* NbP2 (I4/mmm): DFT (r2SCAN) C13 69.84 GPa, C33 436.0 GPa, C44 65.08 GPa, Poisson's ratio (Voigt–Reuss–Hill average) 0.240, speed of sound (longitudinal, polycrystalline) 7.227 km/s, speed of sound (shear waves, polycrystal) 4.229 km/s
* BaMg2Bi2 (P-3m1), biaxial ε∥ = -3%, (0001) plane: r²SCAN+rVV10 volume per atom 32.5 Å³ per atom; vs experimental value: unstrained BaMg2Bi2 (P-3m1): volume = 33.63 Å³/atom (diffraction)
* LiMgAlF6 (P312): DFT-PBEsol E_form -3.45 eV/atom
* ZrRuGe2Si2 (C2), -3% uniaxial strain parallel to [010]: DFT-PBEsol volume per atom 14.9 Å³ per atom
* InGaAlAs3 (P3m1): DFT (LDA) volume per atom 24.0 Å³ per atom
* ScB3N4 (P-6m2): rev-vdW-DF2 density 2.556 g cm⁻³, ⟨dNN⟩ 1.657 Å, cell parameter a 2.870 Å, c 12.15 Å, average nearest-neighbor distance at the 3-coordinate Sc site 1.657 Å
* ordered In0.2Sc0.8N (I4/m): DFT-PBE computed Eg (direct) 1.510 eV
* ordered Mg0.5Zn0.5O (P3m1), biaxial ε∥ = +1.5%, (0001) plane: DFT (LDA) (remark: without LO-TO splitting) top zone-centre optical mode 548 cm^-1
* AgCl (F-43m): revPBE (remark: doubtful: it includes the strain energy of another functional's geometry) energy relative to the rock-salt phase -65.79 meV atom⁻¹
* ordered HgSe0.8Te0.2 (I-4m2), under uniaxial strain of -3% in the [001] direction, other dimensions fixed: DFT (LDA) computed bandgap 0.00 eV
* AgAu2In3 (P3m1): DFT (r2SCAN) computed bandgap 0.00 eV
* monoclinic CoGe (C2/m), +1.2% biaxial strain in the (001) plane: DFT-PBEsol cell parameter a 11.67 Å, b 3.757 Å, c 4.829 Å, density 8.379 g cm⁻³, ⟨dNN⟩ 2.379 Å, minimum first-shell distance around Ge 2.366 Å; vs experimental value: CoGe (C2/m): a = 11.65, b = 3.807, c = 4.945 Å (on the paper's own axes); unstrained CoGe (Ni3Sn4 type, C2/m): density = 8.24 g/cm³ (pycnometric)
* ordered Ag2Se0.5Te0.5 (Pc), pressurized to 1 GPa: DFT-PBEsol (remark: doubtful: the gap is so narrow that the bands may be crossed or inverted) computed bandgap 0.07 eV
* Co3Ni4Cu3 (P3m1), biaxial ε∥ = -1%, (0001) plane: DFT (r2SCAN) cell parameter a 2.450 Å, c 20.54 Å, density 9.362 g cm⁻³, ⟨dNN⟩ 2.443 Å, minimum first-shell distance around Ni 2.449 Å, first-shell Ni bond distance (max.) 2.532 Å
* Li2TaNbO6 (R3): DFT-PBEsol computed Eg (direct) 3.523 eV
* Au3CuSn4 (C2/m), +1% biaxial strain in the (001) plane: SevenNet-0 (machine-learned potential) energy difference ΔE with respect to the unstrained lattice 0.634 meV atom⁻¹, average in-plane stress (tensile positive) 0.455 GPa
* CdHgZnSe3 (C222_1): Stillinger-Weber (force field) speed of sound (shear waves, polycrystal) 1.960 km/s, ΘD (elastic) 220.0 K
* cadmium metastannate (CdSnO3) (R32): HSEsol computed Eg (direct) 2.105 eV; vs experimental value: CdSnO3 (Pnma): optical gap = 3.0 eV (at an unstated temperature)
* Sc2InAlO6 (P-6m2): TPSS electron effective mass 0.55 mₑ
* ferroelectric LiNbO3 (R3c): DFT-PBEsol computed bandgap 3.50 eV; vs experimental value: band gap = 4.2 eV (trigonal, single crystal)
* ordered AlP0.75As0.25 (P-4m2): DFT-PBE low-frequency dielectric constant 10.7
* Mo4S3Se5 (P3m1), +1.6% biaxial strain in the (0001) plane: GFN1-xTB (tight binding) (remark: doubtful: it relaxed to a cell whose proportions differ from the given one's by over 8%) computed Eg (direct) 0.554 eV
* MoW2GeSi5 (Cm): DFT (r2SCAN) (remark: doubtful: it includes the strain energy of another functional's geometry) E_form -0.28 eV/atom
* ordered Hf0.25Ti0.75O2 (P2), biaxial ε∥ = +0.75%, (001) plane: DFT-PBE energy difference ΔE with respect to the unstrained lattice 1.046 meV atom⁻¹, average in-plane stress (tensile positive) 2.296 GPa
* antiperovskite La3AlC: DFT-PBE E_form -0.22 eV/atom
* TiTaW (Imma), -2.4% uniaxial strain parallel to [001]: DFT-PBEsol first-shell Ta bond distance (max.) 3.205 Å, mean transverse strain ε_trans 0.872 %
* IrCoGeSi (P2_1): DFT-PBE cell parameter a 4.639 Å, b 4.778 Å, c 4.796 Å, density 11.00 g cm⁻³, ⟨dNN⟩ 2.345 Å, conventional unit cell angle β 91.29 °
* MnSnSe3 (R3), -1% uniaxial strain parallel to [0001]: MACE-MPA-0 (machine-learned potential) volume per atom 24.7 Å³ per atom
* ferroelectric lithium tantalate: DFT-PBE (remark: doubtful: it includes the strain energy of another functional's geometry) E_form -2.71 eV/atom; vs experimental value: formation enthalpy = -1419.2 kJ/mol (hexagonal, 298 K)
* Sn3GeO8 (C2/m), -1.6% uniaxial strain along [010]: DFT-PBEsol first-shell Sn bond distance (max.) 2.086 Å, mean transverse strain ε_trans 0.599 %
* GePb3 (P2/m): DFT (LDA) (remark: without LO-TO splitting) top zone-centre optical mode 162 cm^-1
* Hf2SnGeO8 (Cmmm): HSE06@PBE computed bandgap 3.80 eV